Computed values

Task: estimate the PET-OMat-S (machine-learned potential) result for orthorhombic CsInHf2Se6 [Amm2] (at p = 4 GPa).
Answer: volume 28 A^3/atom

Q: What does DFT (LDA) give for trigonal Re2S3Te [P3m1] (lattice parameters set to W2S3Te values)?
A: The DOS within ~0.2 eV of E_F is 0.792 states/eV per atom and the maximum site-projected spin moment is 0.000 μB.

Q: What does GFN1-xTB (tight binding) give for YIn2Ga9N12 [P1] (+3% biaxial strain in the (010) plane)?
A: The volume is 14 A^3/atom.

Q: What does DFT-PBEsol give for trigonal InAl2P2As [P3m1]?
A: The theoretical band gap is 0.7 eV.

Q: What does DFT-PBEsol give for trigonal ZnCd5Te6 [P31m] ((0001)-plane biaxial strain: +2%)?
A: The energy relative to the unstrained structure is 6.088 meV atom⁻¹ and the average in-plane stress (σ_xx + σ_yy)/2 (tensile > 0) is 1.457 GPa.

Task: estimate the PET-OMAD-S (machine-learned potential) result for monoclinic Sc3Al2N5 [C2/m].
Answer: lowest ω_opt(Γ) (< 0 if imaginary) 187.6 cm⁻¹

Task: estimate the DFT-PBEsol result for Ag2PtO2 [R-3m] (remark: doubtful: it includes the strain energy of another functional's geometry).
Answer: E_f -0.1 eV per atom

Q: What does DFT-PBEsol give for monoclinic Ta3VO10 [Pm] ((001)-plane biaxial strain: -0.8%)?
A: The volume is 13 A^3/atom.

Task: estimate the DFT-PBEsol result for tetragonal Cs2PbSnCl6 [P4/mmm] (remark: without LO-TO splitting).
Answer: maximum zone-center phonon frequency (no LO-TO splitting) 242 cm⁻¹

Task: estimate the GFN1-xTB (tight binding) result for trigonal InGa2P2As [P3m1].
Answer: Voigt–Reuss–Hill shear modulus 29.61 GPa, E_VRH 77.29 GPa, C11 105.5 GPa, C12 45.78 GPa, C13 40.26 GPa and C33 133.3 GPa

Task: estimate the DFT-r2SCAN result for cubic antiperovskite Ba3NAs (remark: doubtful: two programs disagree under PBEsol).
Answer: volume 32 A^3/atom

Q: What does DFT-r2SCAN give for trigonal TaSiC2 [P3m1] ((10-10)-plane biaxial strain: +1%)?
A: The DOS within ~0.4 eV of E_F is 0.296 states/eV per atom.

Q: What does DFT-PBE give for Ag2TaNbO6 [R3] (at 6 GPa)?
A: The hole effective mass (harmonic mean over directions) is 1.861 m_e.

Q: What does PET-OMat-S (machine-learned potential) give for NaCl-type CuO?
A: The aggregate compressional wave velocity V_P is 5.136 km/s, the isotropic aggregate V_S is 1.208 km/s and the Debye temperature from elastic constants is 193.7 K.
As measured, CuO (C2/c) has a Debye temperature of 390 K (calorimetric, low-temperature heat capacity).

Q: What does DFT-r2SCAN give for Cs4SnTeS3 [Imm2] (Cm order with 33% unlike pairs) (remark: doubtful: it includes the strain energy of another functional's geometry)?
A: The ΔE vs. R3m order is -4.217 meV atom⁻¹.

Task: estimate the MACE-MPA-0 (machine-learned potential) result for orthorhombic RhAl5 [Amm2].
Answer: E_f -0.3 eV per atom

Task: estimate the DFT-PBEsol result for cubic LaCoO3.
Answer: DOS within ~0.2 eV of E_F 0.834 states/eV per atom, spin polarisation of the electronic states near the Fermi level -79.08 % and maximum site-projected spin moment 1.218 μB

Task: estimate the DFT-HSE06 result for tetragonal Zn2SeTe [P-4m2].
Answer: theoretical band gap 1.8 eV
In experiments on ZnSe0.5Te0.5 (alloy, F-43m), the band gap is 2.12 eV.

Q: What does DFT-PBEsol give for rhombohedral YAlB2N4 [R3m]?
A: The volume is 9 A^3/atom.

Q: What does DFT-r2SCAN give for orthorhombic CaSeO4 [Cmcm] (remark: doubtful)?
A: The hole effective mass (harmonic mean over directions) is 3.311 m_e.

Task: estimate the PET-MAD-S 1.6 (machine-learned potential) result for orthorhombic In2GaP3 [Imm2].
Answer: Voigt–Reuss–Hill shear modulus 36.62 GPa, E_VRH 93.27 GPa, Poisson's ratio from the Hill-averaged bulk and shear moduli 0.273, empirically predicted hardness H_V 5.530 GPa, aggregate compressional wave velocity V_P 5.071 km/s and isotropic aggregate V_S 2.832 km/s

Task: estimate the DFT-PBEsol result for orthorhombic MgSiAs2O8 [Amm2] (+1% [010] uniaxial strain).
Answer: energy relative to the unstrained structure 0.770 meV atom⁻¹ and uniaxial stress σ (positive in tension) 2.571 GPa

Q: What does MACE-MPA-0 (machine-learned potential) give for orthorhombic LaScO3 ((001)-plane biaxial strain: +1.2%)?
A: The energy relative to the unstrained structure is 2.974 meV atom⁻¹ and the average in-plane stress (σ_xx + σ_yy)/2 (tensile > 0) is 2.896 GPa.

Q: What does DFT (LDA) give for hexagonal GaBN2 [P-62m]?
A: The average electron effective mass is 0.35 m_e.

Q: What does DFT-PBE give for trigonal TaVN2 [P-3m1] (remark: without LO-TO splitting)?
A: The maximum zone-center phonon frequency (no LO-TO splitting) is 555 cm⁻¹.

Task: estimate the DFT-PBEsol result for tetragonal YAgSb2 [P4/nmm].
Answer: theoretical band gap 0.0 eV

Q: What does PBE+D3(BJ) give for PbSnAs2 [R3m]?
A: The crystal density is 5.880 g/cc, the ⟨d_NN⟩ is 2.664 Å, the lattice parameter a is 4.167 Å, the c-axis length is 26.81 Å and the average Sn-site bond length (4 nearest neighbors) is 2.661 Å.

Q: What does DFT-PBEsol give for tetragonal MnFePt6 [P4/mmm] (+0.5% [110] uniaxial strain)?
A: The magnetization M is 1.1 Bohr magnetons per atom.

Q: What does PBE0@PBE give for trigonal Al5GaP6 [P31m] (lattice parameters set to Al5GaAs6 values)?
A: The theoretical direct band gap is 3.095 eV.

Q: What does PET-MAD-S 1.6 (machine-learned potential) give for trigonal InGaAsSb [P3m1]?
A: The Voigt–Reuss–Hill shear modulus is 28.44 GPa, the E_VRH is 72.17 GPa, the C11 is 93.03 GPa, the C12 is 36.77 GPa, the C13 is 24.14 GPa and the C33 is 112.7 GPa.

Task: estimate the DFT-PBEsol result for rhombohedral Al2PAs [R3m] ((0001)-plane biaxial strain: -1.2%).
Answer: lowest ω_opt(Γ) (< 0 if imaginary) 83.70 cm⁻¹ and mean clamped-ion dielectric constant 8.857

Q: What does r2SCAN+D3(BJ) give for triclinic Zr3Se2S4 [P-1]?
A: The longest center-to-vertex distance in the Se coordination polyhedron is 2.691 Å.